AgCuCl2 (space group P3m1), -2.4% biaxial strain in the (0001) plane | PBE0 | computed band gap 2.71 eV
MgZnO2 (space group P4/mmm), +1.5% biaxial strain in the (001) plane, other dimensions held | GW (G0W0 from PBE) | computed band gap 3.07 eV [experiment: MgZnO2 (alloy, P63mc): band gap 4.5 eV (film)]
MgCd3Se4 (space group Amm2), +1.5% uniaxial strain along [100] | revPBE | computed band gap 0.92 eV
SrCeO3 (space group P3m1) | PW91 | computed band gap 1.89 eV
perovskite KMgF3 (space group Pm-3m), +3% biaxial strain in the (001) plane | GW (G0W0 from LDA) | computed band gap 11.32 eV
MoSbS3 (space group P3m1) | LDA | computed band gap 0.00 eV
MnSbS3 (space group R-3), -2.4% biaxial strain in the (0001) plane | HSE06 | computed band gap 0.54 eV
ZnSiN2 (space group P3m1) | PBE | computed band gap 0.77 eV
HfTiNb2C2N2 (space group P3m1), -1% uniaxial strain along [11-20] | AM05 | computed band gap 0.00 eV
LiKTa2O6 (space group R3) | HSE03 | computed band gap 3.81 eV
K2PdCl4 (space group P4/mmm) | PBEsol | computed band gap 1.50 eV [experiment: optical gap 1.83 eV (single crystal, 8 K, optical absorption)]
RuS2 (space group Pnnm) | GW (G0W0 from PBE) | computed band gap 0.89 eV [experiment: RuS2 (Pa-3): band gap 1.4 eV]
IrCoSi2 (space group P21), +2.4% uniaxial strain along [001] | LDA | computed band gap 0.00 eV
In2GaAlO6 (space group P-6m2), +3.6% biaxial strain in the (0001) plane, other dimensions held | MS2 | computed band gap 1.52 eV
AsNbSe4, 2D form | PBEsol | computed band gap 0.00 eV
YAlN2 (space group P-6m2) | PBE0@PBE | computed band gap 2.26 eV